In2Te [P-3m1] / r2SCAN+rVV10 / shear modulus: 12 GPa / Young's modulus: 31 GPa
ZnGa4ON4 [Imm2] / hybrid DFT (HSE06) / calculated band gap: 1.71 eV
scandium dioxide [C2/m] / DFT (r2SCAN) / net magnetic moment: 0.00 μB/atom
GaGeO3 [P-31m] / DFT (r2SCAN) / bulk modulus: 139 GPa
MgMnTeO6 [P-31c] / DFT (r2SCAN) / free path beyond which half of the heat is carried at 300 K by the Boltzmann equation in r2SCAN: 48.7 nm / share of the heat-carrying phonons' scattering that is by four-phonon collisions at 300 K by the Boltzmann equation in r2SCAN: 4.2 %
Ca2Hf3O8 [C2/m] / r2SCAN0 / static dielectric constant: 13.1
Mn7Ni4Al5(001) surface [P4mm] / DFT (r2SCAN) / surface energy: 1.80 J/m2
Sr3La4C14 [Immm] / DFT (r2SCAN) / least plasma energy over polarisations: 3.13 eV / ratio of the second-greatest to the greatest of the three principal plasma energies: 0.79 / share of sunlight that a flat surface absorbs: 44 % / transmittance of daylight through a film 10 nm thick: 92 % / plasmonic quality −ε1/ε2 at 633 nm: 1.51 / reflectance at 633 nm: 49 %
Li2LaScCd2Sb4 [P-3m1] / DFT (PBEsol) / net magnetic moment: 0.00 μB/atom
Rb6MnInO6 [P21] / r2SCANh (remark: the magnetic order is undecided) / largest atomic moment: 3.08 μB / magnetisation: 0.00 T / lead of parallel spins over the best other order: 0.0 meV per magnetic atom
vanadium pentoxide [P4/n] / DFT (r2SCAN) / formation energy: -2.48 eV/atom; vs expt.: V2O5 (Pmmn): formation enthalpy = -370.6 kcal/mol, or -2.296 eV/atom (298.15 K)
Nd3Ni2TaO9 [P21/c] / harmonic phonons (r2SCAN+U, with PBEsol+U's Born charges) / lowest optical phonon at Γ (negative if imaginary) by r2SCAN+U: 61 cm⁻¹ / highest phonon at Γ without the LO shift by r2SCAN+U: 774 cm⁻¹ / lowest phonon among the waves that double the cell (negative if imaginary) by r2SCAN+U: 36 cm⁻¹ / most imaginary phonon (negative, or 0 if there is none) by r2SCAN+U: 0 cm⁻¹ / top of the phonon spectrum by r2SCAN+U: 774 cm⁻¹ / mean phonon frequency by r2SCAN+U: 320 cm⁻¹
ordered Cu3Ta0.5Nb0.5Te4(111) surface [F-43m] / DFT (r2SCAN) (remark: may be polar) / surface energy: 0.57 J/m2
ordered Sn0.5Ge0.5Te(10-17) surface [R3m] / DFT (r2SCAN) / surface energy: 0.20 J/m2
ordered Rb0.5Na0.5InTe2 [P4/mcc] / Meep, on r2SCAN+rVV10 with the gap of HSE06 / wire-grid extinction ratio at 248 nm: 50.8 dB / wire-grid transmittance at 248 nm: 41 %
Sr4PbO5 [I4], temperature: 300 / Boltzmann equation in the hybrid HSE06 / mean width of the phonons, as a share of their frequency, at 300 K by the Boltzmann equation in HSE06: 13.92 %
La6TeO12 [R-3] / DFT (r2SCAN) / shear modulus: 54 GPa / Young's modulus: 143 GPa
In2GaAlSiTe4 [P-3m1] / hybrid DFT (HSE06) / calculated band gap: 1.11 eV
Sn(C2H6)(HF)2F2·2H2O(-111) surface [P1] / r2SCAN+rVV10 (remark: perhaps lowered by a distortion) / surface energy: 0.31 J/m2
InF3 [Pnma] / DFT (r2SCAN) / density: 6.24 g/cm³ / cohesive energy: 4.04 eV/atom; vs expt.: InF3 (R-3c): cohesive energy = 4.31 eV per atom (heats of formation); InF3 (hexagonal, R-3c): density = 4.39 g/cm³ (298 K)
InGa3S5 [P21] / TASK / calculated excess of the least direct gap over the band gap in TASK: 0.20 eV
LiInSb4 [Pnma], temperature: 600, bands: hse06, carriers: electrons, doping: 19 / strained cells' stresses (r2SCAN) / longitudinal modulus, as AMSET was given it: 40 GPa
Y8Pt8O27 [P-4m2] / DFT (r2SCAN) / net magnetic moment: 0.02 μB/atom
AcCoC2 [P41], temperature: 600, bands: hse06, carriers: electrons, doping: 19 / r2SCAN's bands fitted to HSE06's (with spin-orbit coupling) / band gap of the bands used, in HSE06 with spin-orbit coupling: 0.55 eV
MgGaSiN3 [Cc] / r2SCAN, of the electrons alone, at long wavelengths / birefringence: 0.027 / refractive index: 2.115
ZnGaGeN3 [C2221], temperature: 300, carriers: electrons, doping: 19 / r2SCAN's bands with HSE06's correction to the gap (with spin-orbit coupling) / calculated band gap with spin-orbit coupling: 2.89 eV; vs expt.: ZnGaGeN3 (alloy, P63mc): band gap = 3.03 eV (diffuse reflectance)
RbRh5S8 [C2/m], temperature: 600, bands: hse06, carriers: holes, doping: 19 / phonons at Γ and the response to a field (r2SCAN) / static permittivity, as AMSET was given it: 20.7 / polar phonon's effective energy: 10 meV
As2Te2Se [R-3m], temperature: 600, bands: hse06, carriers: holes, doping: 19 / perturbation theory (r2SCAN) / electronic permittivity, as AMSET was given it: 33.9
dysprosium oxide [R-3c], temperature: 300 / DFT (r2SCAN) / lattice thermal conductivity in its best direction at 300 K by the Boltzmann equation in r2SCAN: 13.22 W/(m K) / mean lattice thermal conductivity with one isotope of each element at 300 K by the Boltzmann equation in r2SCAN: 12.75 W/(m K) / share of the heat-carrying phonons' scattering that is by four-phonon collisions at 300 K by the Boltzmann equation in r2SCAN: 4.0 % / free path beyond which half of the heat is carried at 300 K by the Boltzmann equation in r2SCAN: 118.5 nm / lattice thermal conductivity along a at 300 K by the Boltzmann equation in r2SCAN: 13.22 W/(m K) / lattice thermal conductivity along b at 300 K by the Boltzmann equation in r2SCAN: 13.22 W/(m K)
RhIr2Sn3 [Pmc21] / DFT (r2SCAN) / net magnetic moment: 0.00 μB/atom
Rb3Cu5Se5 [P4/nmm] / r2SCAN+rVV10 / net magnetic moment: 0.00 μB/atom
mercury(II) metavanadate [C2/m] / DFT (r2SCAN) / volume: 13.3 Å³/atom; vs expt.: HgV2O6 (Pbca): volume = 11.69 Å³/atom (293 K, diffraction)